DFT results

crystal & symmetry & case & functional & remark & top zone-centre optical mode [cm^-1] & measured \\
\hline
HfPt2Ag & I4/mmm & - & PBEsol & without LO-TO splitting & 175 & - \\
MgCd2Se3 & Cc & - & r2SCAN & without LO-TO splitting & 286 & - \\
Sr2MgSb2 & Cmc21 & -0.8% uniaxial strain along [001] & HSE06 & without LO-TO splitting & 253 & - \\
w-AlN & - & +2.25% shear strain between [0001] and [11-20] & r2SCAN+D3(BJ) & without LO-TO splitting & 748 & AlN (F-43m): highest zone-centre phonon 646 cm⁻¹ (film, infrared spectroscopic ellipsometry) \\